| formula | space group | case | expt. | theory | remark | result |
|---|---|---|---|---|---|---|
| PrB6 | Pm-3m | - | - | HSEsol | - | formation energy -0.53 eV/atom |
| Cu2CoSnS4 | I-42m | - | - | r²SCAN+D4 | in its own antiferromagnetic order | net magnetic moment 0.00 μB/atom |
| NbPt3 | P21/m | - | b = 5.537 Å (on the paper's own axes) | BLYP | - | lattice constant a 5.017 Å; lattice constant b 5.700 Å; lattice constant c 9.563 Å; cell angle β 100.66 degrees |
| schafarzikite (FeSb2O4) | - | - | - | vdW-DF2 | - | formation energy -1.40 eV/atom |
| Ba3ZnSb2O9 | P63/mmc | - | volume = 14.29 Å³/atom (diffraction) | r2SCAN | - | volume 14.4 Å³/atom |
| AgHf | P4/nmm, No. 129 | - | - | revTPSS | - | formation energy -0.14 eV/atom |
| hexagonal sodium antimonide | - | - | a = 5.366 Å | r²SCAN0 | - | lattice constant a 5.309 Å; lattice constant c 9.447 Å |
| FeB-type hafnium monosilicide | Pnma, No. 62 | - | a = 6.889, b = 3.772, c = 5.223 Å (diffraction, on the paper's own axes) | AM05 | - | lattice constant a 6.816 Å; lattice constant b 3.755 Å; lattice constant c 5.200 Å |
| monoclinic molybdenum dioxide | P21/c, No. 14 | - | a = 4.86, c = 2.79 Å (distorted rutile, rutile-type subcell of distorted structure, on the paper's own axes) | BLYP | - | lattice constant a 5.640 Å; lattice constant b 4.935 Å; lattice constant c 5.725 Å; cell angle β 119.96 degrees |
| Ba5Nb4O15 | P-3m1 | - | a = 5.79, c = 11.75 Å (Ba5Ta4O15 type) | HSE06 | - | lattice constant a 5.793 Å; lattice constant c 11.822 Å |
| C15 LuFe2 | Fd-3m | - | - | OFR2 | - | formation energy -0.14 eV/atom |
| ZnEu2BaO5 | Pnma, No. 62 | - | - | PBE0 | in its own antiferromagnetic order | net magnetic moment 0.00 μB/atom |
| tetragonal BiOBr | P4/nmm | on the r2SCAN+rVV10 structure | smallest direct gap = 3.0 eV (293 K, optical absorption) | QSGW with the vertex | - | calculated least direct gap 4.06 eV |
| monoclinic gallium sesquisulfide | Cc, No. 9 | - | highest zone-centre phonon = 411 cm⁻¹ (powder, infrared spectroscopy) | PET-MAD, harmonic, on a structure that the potential relaxed and DFT didn't | without LO-TO splitting | highest zone-center phonon frequency 400 cm-1 |
| PdSn2 | I41/acd | - | volume = 21.37 Å³/atom (diffraction) | r²SCAN+D4 | - | volume 21.6 Å³/atom |
| ferric selenite | P63/m, No. 176 | - | volume = 14.04 Å³/atom (293 K, diffraction) | LAK | - | volume 14.4 Å³/atom |
| cotunnite-type calcium hydride | - | - | a = 5.945, b = 3.592, c = 6.805 Å (powder X-ray diffraction, on the paper's own axes) | OFR2 | - | lattice constant a 5.834 Å; lattice constant b 3.527 Å; lattice constant c 6.704 Å |
| δ-Y2S3 | P21/m | on the r2SCAN structure | band gap = 2.58 eV (monoclinic) | CAM-B3LYP | - | calculated band gap 5.21 eV |
| Tl2CeP2S7 | P21/c | - | - | HSE06 | - | calculated least direct gap 3.30 eV |
| calcite-type manganese(II) carbonate | - | - | C11 = 224 GPa (Brillouin scattering), C12 = 93 GPa (Brillouin scattering), C13 = 76 GPa (Brillouin scattering) | rVV10 | - | isotropic shear modulus 44.0 GPa; isotropic Young's modulus 116 GPa; isotropic Poisson's ratio 0.318; elastic constant C11 205 GPa; elastic constant C12 89.5 GPa; elastic constant C13 72.5 GPa |
| rutile-type osmium dioxide | - | - | volume = 10.75 Å³/atom (diffraction) | HSE06+D3 | - | volume 10.6 Å³/atom |
| marcasite-type iron diselenide | - | - | - | vdW-DF-cx | - | elastic constant C33 252 GPa; elastic constant C44 74.0 GPa; elastic constant C66 125 GPa |
| CdI2-type magnesium iodide | - | - | - | HSEsol | - | calculated least direct gap 4.78 eV |
| Sb2O5 | C2/c | - | - | r²SCAN, corrected for spin-orbit coupling | - | calculated least direct gap 1.41 eV |
| pyrite-type manganese ditelluride | Pa-3, No. 205 | - | a = 6.94 Å (cP12) | SCAN | - | lattice constant a 6.883 Å |
| cubic perovskite potassium manganese trifluoride | - | - | a = 4.19 Å | HSEsol | - | lattice constant a 4.154 Å |
| brown phase CuNd2BaO5 | - | - | volume = 14.52 Å³/atom (diffraction) | BLYP | - | volume 15.5 Å³/atom |
| rock-salt lanthanum monoselenide | Fm-3m, No. 225 | - | formation enthalpy = -398.5 kJ/mol (298.15 K, derived from measured atomisation enthalpy, Knudsen effusion mass spectrometry) | PBEsol | - | formation energy -2.03 eV/atom |
| cesium germanium triiodide | R3m, No. 160 | - | a = 8.358, c = 10.61 Å (293 K, diffraction) | HSE06 | - | lattice constant a 8.464 Å; lattice constant c 10.882 Å |
| MnPSe3 | R-3 | on the r2SCAN+rVV10 structure | band gap = 2.27 eV (rhombohedral van der Waals layered, optical absorption) | LC-ωPBE | - | calculated least direct gap 7.23 eV |
| chalcostibite CuSbS2 | Pnma | on the r2SCAN+rVV10 structure | smallest direct gap = 1.41 eV (orthorhombic chalcostibite, powder, UV-VIS-NIR diffuse reflectance) | PBE0 | - | calculated least direct gap 2.33 eV |
| olivine LMP | - | - | - | PBEsol | in its own antiferromagnetic order | net magnetic moment 0.00 μB/atom |